monoclinic Rb4Ge(P2S6)2 (C2/c) / AM05 / volume 30.5 Å3/atom [lab value: volume = 27.35 Å³/atom (293 K, diffraction)]
ThSi2-type BaGe2 (I41/amd) / LDA / volume 26.2 Å3/atom [lab value: volume = 27.76 Å³/atom (diffraction)]
orthorhombic YNiSi3 (Cmmm) / revTPSS / volume 15.9 Å3/atom [lab value: YNiSi3 (Amm2): volume = 16.59 Å³/atom (diffraction)]
strontianite (SrCO3) (Pnma) / r2SCAN+D3 / volume 12.7 Å3/atom [lab value: volume = 12.84 Å³/atom (diffraction)]
cubic ErPt2 (Fd-3m) / PBEsol / volume 18.0 Å3/atom [lab value: volume = 18.11 Å³/atom (diffraction)]
β-Na2S2 (P63/mmc) / PBE / volume 22.7 Å3/atom [lab value: Na2S2 (R-3m): volume = 26.23 Å³/atom (diffraction)]
Ti3SiC2 (P63/mmc) / PBEsol / volume 11.7 Å3/atom [lab value: volume = 11.96 Å³/atom (diffraction)]
orthorhombic Mo2BC (Cmcm) / rev-vdW-DF2 / volume 10.3 Å3/atom
Ca3WO6 (P21/c) / BEEF-vdW / volume 13.3 Å3/atom [lab value: volume = 12.91 Å³/atom (diffraction)]
orthorhombic BaFe2Se3 (Pnma) / optB88-vdW / volume 24.0 Å3/atom [lab value: volume = 24.50 Å³/atom (5 K, diffraction)]
spinel Ge3N4 / rev-vdW-DF2 / volume 10.1 Å3/atom
tetragonal Nb5Ga3 (I4/mcm) / r2SCAN / volume 16.8 Å3/atom [lab value: volume = 16.78 Å³/atom (diffraction)]
smithsonite (ZnCO3) (R-3c) / PET-MAD (a learned potential that was trained on r2SCAN), at its own relaxed structure and not DFT's / volume 9.3 Å3/atom [lab value: volume = 9.39 Å³/atom (diffraction)]
B2 TiNi (Pm-3m) / MACE-MPA-0 (a learned potential that was trained on PBE), at its own relaxed structure and not DFT's / volume 13.7 Å3/atom [lab value: TiNi (P21/m): volume = 13.69 Å³/atom (diffraction)]
cubic Na2WO4 (Fd-3m) / SCAN / volume 13.1 Å3/atom [lab value: volume = 13.59 Å³/atom (298 K, diffraction)]
karrooite (MgTi2O5) (Cmcm) / RPBE / volume 11.9 Å3/atom [lab value: volume = 11.37 Å³/atom (diffraction)]
NaB15 (Imma) / r2SCAN+D3 / volume 7.8 Å3/atom [lab value: volume = 7.92 Å³/atom (diffraction)]
trigonal BiTeI (P3m1) / vdW-DF-cx / volume 37.3 Å3/atom
monoclinic KAsSe2 (Cc) / r2SCAN+rVV10 / volume 30.2 Å3/atom [lab value: KAsSe2 (P1): volume = 30.79 Å³/atom (diffraction)]
hercynite (FeAl2O4) / revPBE+D3 (remark: D3 may have made this false) / volume 9.7 Å3/atom [lab value: volume = 9.69 Å³/atom (diffraction)]
EuGe2-type SrGe2 / optB88-vdW / volume 25.7 Å3/atom [lab value: volume = 25.11 Å³/atom (diffraction)]
alpha-LiAlSi2O6 / r2SCAN+rVV10 / volume 9.7 Å3/atom [lab value: volume = 9.73 Å³/atom (293 K, diffraction)]
α-CsCl (Pm-3m) / PBE0 / volume 36.2 Å3/atom [lab value: volume = 34.84 Å³/atom (diffraction)]
perovskite RbCoF3 / revTPSS / volume 14.2 Å3/atom